{"compound": "Ga1 Ge3 La2 Pd4", "space_group": "P-4m2", "system": "(112)-oriented surface", "method": "DFT-r2SCAN", "γ_surf [J m-2]": 1.07}
{"compound": "NaAuIn2", "space_group": "Cmcm", "method": "anisotropic Eliashberg theory in r2SCAN", "Tc (anisotropic Eliashberg, r2SCAN) [K]": 0.1}
{"compound": "Sr2TaN3", "space_group": "C2/c", "method": "DFT-r2SCAN", "bulk modulus [GPa]": 76}
{"compound": "cubic HfO2", "space_group": "Fm-3m", "method": "DFT-HSE06", "calculated Eg^dir [eV]": 5.41, "calculated energy gap including spin-orbit interaction [eV]": 5.42, "experimental value": "HfO2 (monoclinic, P21/c): smallest direct gap 5.61 eV (powder, 300 K, diffuse reflectance); HfO2 (phase not stated): band gap 5.5 eV (approximate)"}